1. Ca4SiI3Br in P-43m: LDA heat of formation -1.23 eV per atom
2. Ni in No. 139: PBE bulk resistivity × MFP, directional mean 4.158 10⁻¹⁶ Ω m², product of resistivity and electron mean free path in the ab plane 4.167 10⁻¹⁶ Ω m², out-of-plane (c-axis) ρλ product 4.139 10⁻¹⁶ Ω m²; vs experiment: Ni (Fm-3m): product of resistivity and mean free path 18.3 10⁻¹⁶ Ω m² (film, 295 K, by Fuchs' model, Fuchs-Sondheimer fit of resistivity against thickness)
3. TiNbC2 in P4/mmm, (110) surface, 4.4 Å film: PBE DOS within ~0.2 eV of E_F 0.374 states/eV per atom
4. LiH in Fm-3m, (001) surface, 22.1 Å film: r²SCAN surface energy per unit area 0.39 J m-2
5. WMoS3Te in P3m1, neutral Mo-on-W antisite, 24-atom cell: r2SCAN+rVV10 calculated widest gap in the density of states around E_F 0.496 eV, calculated occupied-unoccupied gap 0.496 eV
6. 2H-BaMnO3 in P63/mmc: AM05 largest on-site spin moment 2.590 μB; vs experiment: ordered moment 1.31 μB (for Mn, 1.7 K, neutron powder diffraction)
7. Ti in No. 63: PBEsol volume per atom 16.6 Å³/atom; vs experiment: Ti (P63/mmc): volume 17.66 Å³/atom (diffraction)
8. zinc-blende MgSe, (110) surface plane, film thickness 6.3 Å: PBEsol average nearest-neighbor distance ⟨d_NN⟩ 2.519 Å, extent of the slab's atomic coordinates along the surface normal 4.455 Å, min. internuclear distance 2.498 Å
9. ordered Al₀.₅Ga₀.₅N in No. 123: MACE-MPA-0 (machine-learned potential) ΔH_mix relative to AlN (Fm-3m) and GaN (Fm-3m) 55.25 meV atom⁻¹
10. ordered InP₀.₂As₀.₈ in No. 160, (11-20) surface plane, film thickness 4.3 Å: r²SCAN surface energy per unit area 0.48 J m-2
11. Mg1 O1, (110) surface plane, film thickness 9.0 Å: PET-OMAD-S (machine-learned potential) surface energy per unit area 2.32 J m-2; vs experiment: Mg1 O1 (Fm-3m): mean surface energy 1 J/m² (298 K)
12. w-BN in No. 186, Hᵢ (q = 0), 36-atom host supercell, B-rich regime: PBEsol energy of formation 5.26 eV
13. Fe1 Mn1 Ni2 in No. 119: PET-OMat-S (machine-learned potential) heat of formation -0.01 eV per atom
14. ordered In₀.₂₅Al₀.₇₅, (0001)-oriented slab, approximately 8 Å thick: PBEsol (remark: doubtful) DOS within ~0.2 eV of E_F 0.530 states/eV per atom
15. ordered In₀.₂Al₀.₂Ga₀.₆N in No. 10: MACE-MPA-0+D3(BJ) (machine-learned potential) bulk modulus K 218 GPa
16. ordered Zr₀.₅Ti₀.₅PCl in No. 6: MACE-MPA-0+D3(BJ) (machine-learned potential) (remark: without LO-TO splitting) highest-frequency Γ mode without LO–TO splitting 330 cm^-1
17. NbSi2 in P3112, Zr substituting for Nb, 1 in 9: optB88-vdW DOS within ~0.4 eV of E_F 0.302 states/eV per atom
18. SrPd2Ge2 in I4/mmm, (100) surface, 8.7 Å film: LDA work function 4.10 eV
19. ordered In₀.₅Ga₀.₂₅Al₀.₂₅N in No. 156, (11-20) surface plane, film thickness 5.1 Å: HSE06@PBE calculated band gap 1.57 eV
20. ordered Ge₀.₇₅Sn₀.₂₅ in No. 11, (010) surface plane, 4.1 Å thick hydrogen-passivated film: PBEsol ionization energy 5.34 eV
21. O2 Si1 in No. 1, V_Si (q = 0) (site 3 of 4), 24-atom supercell: PBE total magnetic moment per cell 1.996 μB, largest on-site spin moment 0.643 μB
22. Ta2NbN3 in P-6, neutral Nb vacancy, 36-atom cell: PBEsol DOS within ~0.4 eV of E_F 0.199 states/eV per atom
23. perovskite MgGeO3 in Pnma, (001) surface, 5.0 Å film: HSE06@PBE EA 3.56 eV
24. CdZnSSe in R3m, neutral Zn vacancy, 28-atom cell: PBEsol average outward displacement of the defect's nearest neighbors -0.103 Å, largest host-atom relaxation distance 0.174 Å